{"compound": "Ir2TiLi", "space_group": "P4/mmm, tetragonal", "method": "DFT (r2SCAN)", "ΔE_f [eV per atom]": -0.57}
{"compound": "Cd2GeS4", "space_group": "I-42m, tetragonal", "method": "DFT (PBEsol)", "ΔE_f [eV per atom]": -0.51}
{"compound": "Hf2SbTe", "space_group": "P-6m2, hexagonal", "method": "anisotropic Eliashberg theory in PBEsol", "superconducting transition temperature from anisotropic Eliashberg theory [K]": 1.0}
{"compound": "Cu2La2NaBr2", "space_group": "P-6m2, hexagonal", "method": "DFT (r2SCAN)", "ΔE_f [eV per atom]": -1.05}
{"compound": "VNa3SeS3", "space_group": "Cc, monoclinic", "method": "a learned potential, harmonic, on a structure that the potential relaxed and DFT didn't", "lowest Γ-point optical phonon frequency from a machine-learned potential (negative if imaginary) [cm^-1]": 47, "MLIP highest zone-center phonon frequency without the non-analytical correction [cm^-1]": 508, "lowest phonon frequency at cell-doubling wavevectors from a machine-learning potential (negative if imaginary) [cm^-1]": 33, "maximum phonon frequency (machine-learning potential) [cm^-1]": 508, "MLIP ratio of the top to the bottom of the first phonon gap (1 if gapless)": 1.41}
{"compound": "PbIn6Te2", "space_group": "I4mm, tetragonal", "method": "DFT (r2SCAN)", "energy width of the hyperbolic regime [eV]": 0.00, "C* value in CIELAB colour space": 3, "lightness L*": 83, "a* value": 1, "CIE 1976 colour parameter b*": -2, "plasma energy (minimum over polarisation directions) [eV]": 2.06}
{"compound": "IrSn3PO4", "space_group": "R3, rhombohedral", "method": "DFT (PBE)", "calculated direct gap E_g^dir [eV]": 1.11}
{"compound": "AgS", "space_group": "P63/mmc", "method": "r²SCAN, from the optical spectrum", "intraband plasma energy ħω_p [eV]": 3.10}
{"compound": "PtSbS", "space_group": "Pca21", "method": "r²SCAN, for the best-conducting or the mean polarisation", "lowest plasmon energy ħω_p (highest-conductivity or averaged polarization) [eV]": 18.58}
{"compound": "In2BaPo4", "space_group": "I-4, tetragonal", "method": "r²SCAN+rVV10", "net spin moment [μB per atom]": 0.00}
{"compound": "LiZnGa", "space_group": "Imm2", "system": "wavelength: 300, thickness: 10", "method": "DFT (PBEsol)", "CIE 1976 colour parameter b*": 1, "C* value in CIELAB colour space": 1, "planar-surface α_s [%]": 27, "visible light transmittance of a film 10 nm thick [%]": 16, "energy width of the hyperbolic regime [eV]": 0.00, "reflectance difference between polarizations at 300 nm [points]": 10}
{"compound": "PtI4 (platinum(IV) iodide)", "space_group": "C2/c, monoclinic", "method": "rev-vdW-DF2", "volume per atom [Å³ per atom]": 34.5, "measured": "PtI4 (Pbca): volume 34.80 Å³/atom (diffraction)"}
{"compound": "SrSnO3 (strontium stannate)", "space_group": "Imma, orthorhombic", "method": "a calculation of effective masses (r²SCAN on HSE06's structure, without spin-orbit coupling)", "direction-averaged hole mass [m_0]": 1.81, "DOS effective mass of electrons m_de [m_0]": 0.34, "m*_e along the lightest axis [m_0]": 0.31, "maximum directional electron effective mass [m_0]": 0.37, "interband spacing to the next-higher band at the electron band edge [eV]": 3.80, "valence-band DOS effective mass [m_0]": 4.36}
{"compound": "NaCl-type zirconium monoarsenide", "method": "DFT (PBEsol)", "ω_ln [meV]": 13.2, "intrinsic London penetration depth [nm]": 43, "ξ_0 (clean limit) [nm]": 104, "relative spread of the superconducting gap Δ_k across the Fermi surface [%]": 71, "product λ⟨ω²⟩ of EPC constant and mean square phonon frequency [meV²]": 192}
{"compound": "La7Lu", "space_group": "Fm-3m", "method": "r²SCAN+rVV10", "volume per atom [Å³ per atom]": 35.0}
{"compound": "CdZnTi2O6", "space_group": "R3", "method": "DFT (r2SCAN)", "volume per atom [Å³ per atom]": 10.8}
{"compound": "GaGeSe", "space_group": "R-3m, rhombohedral", "method": "hybrid DFT (HSE06)", "calculated direct gap E_g^dir [eV]": 1.02}
{"compound": "CrVO4-type indium phosphate", "space_group": "Cmcm, orthorhombic", "method": "DFT (r2SCAN)", "net spin moment [μB per atom]": 0.00}
{"compound": "P8S3", "space_group": "R3, rhombohedral", "method": "r²SCAN+rVV10", "volume per atom [Å³ per atom]": 25.2}
{"compound": "PtLi2Si", "space_group": "P63/mmc, hexagonal", "method": "DFT (r2SCAN)", "planar-surface α_s [%]": 33, "−Re(ε)/Im(ε) at a wavelength of 633 nm": 1.39, "optical reflectance for 633 nm light [%]": 55, "visible light transmittance of a film 10 nm thick [%]": 52, "reflectance difference between polarizations at 633 nm [points]": 74, "imaginary part of the interband dielectric function averaged over 800–2500 nm": 4.0}
{"compound": "ThO(CO3) (thorium oxycarbonate)", "space_group": "Amm2, orthorhombic", "method": "hybrid DFT (HSE06)", "remark": "without LO-TO splitting", "highest Γ-point phonon frequency [cm^-1]": 1505}
{"compound": "GaSeBr", "space_group": "Pnnm, orthorhombic", "method": "HSE06+D3", "ΔE_f [eV per atom]": -0.81}
{"compound": "vacancy-ordered double perovskite potassium hexachloropalladate(IV)", "space_group": "Fm-3m, cubic", "method": "DFT (r2SCAN)", "average electron effective mass [m_0]": 0.72}
{"compound": "AlLi2Ge", "space_group": "Fm-3m, cubic", "method": "DFT (r2SCAN)", "planar-surface α_s [%]": 27, "−Re(ε)/Im(ε) at a wavelength of 250 nm": 1.13, "optical reflectance for 250 nm light [%]": 65, "visible light transmittance of a film 10 nm thick [%]": 12}